Simulation summary

Crystal  Symmetry  Case  Theory  Remark  Result  expt.
ordered Zr0.5Ti0.5Se2  P2/m, monoclinic  sheet, number of layers: 1  PBE+D3(BJ)  -  work function 5.32 eV  -
ordered In0.75Ga0.25Te(100) slab  I-42m, tetragonal  16.4 Å thick layer  r2SCAN  doubtful: the gap is so narrow that the bands may be crossed or inverted  theoretical minimum direct band gap 0.069 eV  -
Sb2Se3 (antimony selenide)  Pnma, orthorhombic  titanium at the antimony position (6-fold site), 12.5% Ti doping  PBE+D3(BJ)  -  total magnetic moment per cell 0.999 Bohr magnetons; highest spin magnetic moment among all atomic sites 0.708 Bohr magnetons  -
VOCl  -  S substituting for Cl in a sheet, 25% S  PBE  doubtful  work function 5.31 eV  -
Al2RhRu(110) slab  P4/mmm, tetragonal  4.2 Å thick layer  PBEsol  -  mean nearest-neighbour distance 2.544 Å; slab thickness between the outermost nuclei 2.104 Å; minimum atomic pair distance r_min 2.543 Å  -
TlGaAlP3  Imm2  (010) surface, 6.0 Å film  LDA  -  CBM depth below vacuum 4.95 eV  -
Li2AgCl3  Immm  (010) surface, 7.9 Å film  PBEsol  -  theoretical E_gap 2.98 eV  -
NiAl7  C2/m  -  PBE  -  density of states N(E) averaged over approximately EF ± 0.4 eV 0.367 states/eV per atom  -
NiZr2(101) slab  I4/mcm, tetragonal  10.0 Å thick layer  r2SCAN  -  density of states N(E) averaged over approximately EF ± 0.2 eV 1.056 states/eV per atom  -
NbMo2ReS8  Pm  sheet, 2 layers  HSE06@PBE  doubtful  CBM depth below vacuum 4.21 eV  -
Bi4SnTe7  P-3m1, trigonal  -  optB88-vdW  -  theoretical largest spacing between adjacent energy levels near the Fermi level 0.364 eV; theoretical energy gap between occupied and unoccupied states 0.364 eV  -
ordered NbS1.5Se0.5  P3m1, trigonal  neutral sulfur vacancy (site 2 of 3), 24-atom simulation cell  GFN1-xTB (tight binding)  -  density of states N(E) averaged over approximately EF ± 0.4 eV 0.950 states/eV per atom  -
R-Nb2O5  C2/m  -  r2SCAN  -  lattice parameter a 12.90 Å; unit-cell edge length b 3.823 Å; unit-cell parameter c 3.976 Å; β (conventional cell) 90.71 degrees  -
Ru2LaP2  I4/mmm, tetragonal  -  r2SCAN  -  lattice parameter a 4.025 Å; unit-cell parameter c 10.96 Å  a = 4.025, c = 10.662 Å (ThCr2Si2-type tetragonal, powder X-ray diffraction)
BiScSb2Te6  Cm, monoclinic  -  PET-OMAD-S+D3(BJ) (machine-learned potential)  -  Hill-averaged shear modulus GH 24.16 GPa; isotropic Young's modulus in the Voigt–Reuss–Hill (VRH) scheme 61.36 GPa; polycrystalline Poisson's ratio ν (Hill average) 0.270  -
ordered SnS1.5Se0.5  Imm2, orthorhombic  iodine at the selenium position, substitution level 1/4  PBE  -  theoretical largest spacing between adjacent energy levels near the Fermi level 0.574 eV; theoretical energy gap between occupied and unoccupied states 0.000 eV  -
Al3Sb2P(100) slab  I-4m2, tetragonal  8.5 Å thick layer  PET-OMAD-S (machine-learned potential)  -  surface energy per unit area 0.65 J m⁻²  -
Bi3SbSeTe5  -  neutral tellurium vacancy (site 5 of 5) in a sheet, 20-atom simulation cell  HSE06@PBE  -  theoretical largest spacing between adjacent energy levels near the Fermi level 0.719 eV; theoretical energy gap between occupied and unoccupied states 0.719 eV  -
SnPbSe2  -  sheet  PBEsol  -  lattice parameter a 4.287 Å; mean nearest-neighbour distance 2.722 Å; distance between the outermost atomic planes 2.757 Å; avg. NN distance (Se) 2.722 Å  -
ordered Ge0.5Si0.5O2  P2_1/c, monoclinic  neutral silicon vacancy, 36-atom simulation cell  PBE+D3(BJ)  doubtful: the moment doesn't fit the electron count, so bands are partly filled on this k-mesh  theoretical largest spacing between adjacent energy levels near the Fermi level 2.790 eV; theoretical energy gap between occupied and unoccupied states 0.000 eV  -
Mn2CsP2  I4/mmm, tetragonal  -  PBEsol  -  lattice parameter a 3.751 Å; unit-cell parameter c 14.47 Å  a = 4.095, c = 14.204 Å (298 K, X-ray powder diffraction)
InSb (indium antimonide)  -  (110) film, t ≈ 9 Å, outermost Sb atoms replaced with As  r2SCAN  -  IP 4.97 eV  -
TiSnSr2O6  P4/mmm, tetragonal  -  PBEsol  -  crystal density 5.759 g cm⁻³; mean nearest-neighbour distance 2.130 Å; lattice parameter a 5.622 Å; unit-cell parameter c 3.994 Å; mean bond length at the Sr site for 12-fold coordination 2.816 Å  -
delta-GaSe  P63mc  -  PBE+D3(BJ)  -  volume 24.6 Å³ per atom  volume = 24.41 Å³/atom (diffraction)
CdHgS2  Cm  -  rev-vdW-DF2  -  enthalpy of formation -0.48 eV per atom  -
cubic FeVSb(110) slab  -  8.2 Å thick layer  LDA  doubtful: it includes the strain energy of another functional's geometry  surface energy per unit area 2.28 J m⁻²  -
FeB-type zirconium monogermanide(010) slab  -  3.9 Å thick layer  PBE  -  surface energy per unit area 1.52 J m⁻²  -
ordered MoSe0.5Te1.5  P-3m1, trigonal  neutral oxygen interstitial defect, 36 atoms per supercell, pure elements as reference  PBE  doubtful: it includes the strain energy of another functional's geometry  E_form -0.55 eV  -
chalcopyrite magnesium silicon phosphide  -  -  LDA  -  Hill-averaged shear modulus GH 35.64 GPa; isotropic Young's modulus in the Voigt–Reuss–Hill (VRH) scheme 92.79 GPa; elastic constant C11 126.3 GPa; elastic constant C12 53.30 GPa; elastic constant C13 66.23 GPa; elastic constant C33 86.39 GPa  -
Ga2In4P3As3  Cm, monoclinic  -  PBEsol+D3(BJ)  -  theoretical E_gap 0.28 eV  -
ordered Hf0.5Zr0.5Si  -  (001) film, around 12 Å in thickness, indices relative to the ordered structure's axes, outermost Zr exchanged for Sc  PBE  -  work function 3.13 eV  -
SnNbS2  P6_3/mmc, hexagonal  -  r2SCAN  doubtful  density of states N(E) averaged over approximately EF ± 0.4 eV 0.321 states/eV per atom  -